## BeAg2SnSe4 [I-42m], +1% biaxial strain in the (001) plane
hybrid DFT (HSE06) results
computed E_g (direct): 0.700 eV

## KRbSe2O8F2 [P1]
hybrid DFT (HSE06) results
computed E_g (direct): 5.691 eV

## In5AlGa2PAs7 [Pm], -4.5% biaxial strain in the (100) plane, other dimensions held
hybrid DFT (HSE06) results
computed E_g (direct): 1.165 eV
E_strain: 56.19 meV per atom
average in-plane stress (tensile positive): -8.742 GPa

## MgAu2SiS4 [I-42m]
DFT (r2SCAN) results
computed E_g (direct): 0.966 eV

## BaHSeBr [P6_3mc]
hybrid DFT (HSE06) results
computed E_g (direct): 4.471 eV
directionally averaged hole effective mass (harmonic mean): 1.675 m_0

## Ca4Hf3O10 [I4/mmm]
DFT (LDA) results
computed E_g (direct): 3.721 eV

## Ga2Al4P3Sb3 [P-4m2], P-4m2 order with 44% unlike pairs
PBE0-1/3 results
computed E_g (direct): 2.261 eV

## Al2STe2 [Imm2]
DFT (r2SCAN) results
computed E_g (direct): 2.933 eV

## CF-type CaAl2O4, at 16 GPa
EV93 results
computed E_g (direct): 5.239 eV

## Si3GeS8 [I-42m]
revPBE0 results
computed E_g (direct): 3.399 eV

## GaAl4As4Sb [Imm2], -1.5% biaxial strain in the (001) plane
LC-ωPBE results
remark: doubtful: the k-mesh, or the interpolation on it, may be too coarse
computed E_g (direct): 7.469 eV

## SrZn2O3 [Immm]
hybrid DFT (HSE06) results
computed E_g (direct): 3.619 eV
directionally averaged hole effective mass (harmonic mean): 0.983 m_0
Voigt–Reuss–Hill shear modulus: 59.98 GPa
modulus of elasticity (Hill average): 156.0 GPa
polycrystalline Poisson's ratio ν (Hill average): 0.300
longitudinal sound velocity v_l (polycrystalline): 5.935 km s⁻¹

## Hf4Se3Te5, isolated sheet
r2SCAN+rVV10 results
computed E_g (direct): 0.211 eV

## C6H8Al2O4 [P-1], +2% uniaxial strain along [001]
GW (G₀W₀@HSE06) results
computed E_g (direct): 5.921 eV

## wolframite-type ScTaO4 [P2/c], -1.2% uniaxial strain along [010]
hybrid DFT (HSE06) results
computed E_g (direct): 5.760 eV

## C4O2Se4 [P21/c], at 3 GPa
HSE06+D3 results
computed E_g (direct): 3.387 eV

## BeP2 [P2_1/c], at 5 GPa
hybrid DFT (HSE06) results
computed E_g (direct): 1.717 eV
directionally averaged hole effective mass (harmonic mean): 0.401 m_0

## high-pressure UO3
DD-r2SCANH results
computed E_g (direct): 4.497 eV
measured: UO3 (P21): band gap = 2.17 eV (experimental value quoted from Idriss)

## LiAs3O8 [C2/m], +3% biaxial strain in the (001) plane
evGW@r2SCAN results
computed E_g (direct): 4.410 eV

## Sn6SSeTe4 [P-3m1]
vdW-DF2 results
computed E_g (direct): 0.340 eV

## PbS3 [P2_1/m]
r2SCANh results
computed E_g (direct): 0.818 eV

## CaC2 [I4/mmm], at 6 GPa
PBEsol+D3(BJ) results
computed E_g (direct): 1.808 eV

## Al4As3Sb [R3m]
PBE0 results
computed E_g (direct): 2.156 eV

## Ag4Cl2IBr [I-4]
ωB97X results
computed E_g (direct): 6.890 eV

## Ruddlesden-Popper Sr2TiO4, +4.5% shear strain between [110] and [001]
hybrid DFT (HSE06) results
computed E_g (direct): 3.652 eV
E_strain: 6.406 meV per atom
shearing stress: 3.368 GPa

## LiYbO2 [R-3m]
HSEsol results
remark: 4f levels left out
computed E_g (direct): 6.869 eV
directionally averaged hole effective mass (harmonic mean): 1.547 m_0

## MgBeZn4S6 [Cm], -2% uniaxial strain along [100]
GW (G₀W₀@HSE06) results
computed E_g (direct): 4.458 eV

## alpha-GeSe [Pnma], -0.75% uniaxial strain along [010]
GW (G₀W₀@r2SCAN) results
computed E_g (direct): 1.287 eV
measured: unstrained GeSe (Pnma): smallest direct gap = 1.15 eV (single crystal, room-temperature absorption)

## Mg6SnO8 [Fm-3m]
r2SCAN-L results
computed E_g (direct): 4.283 eV

## Sc2Te3 [Fddd], +1.5% biaxial strain in the (100) plane
hybrid DFT (HSE06) results
computed E_g (direct): 0.722 eV
E_strain: 3.405 meV per atom
average in-plane stress (tensile positive): 1.144 GPa

## Cs2LiYI6 [Fm-3m]
hybrid DFT (HSE06) results
computed E_g (direct): 4.061 eV

## CsAs4N3O6 [P6/mmm]
hybrid DFT (HSE06) results
computed E_g (direct): 4.472 eV
directionally averaged hole effective mass (harmonic mean): 2.177 m_0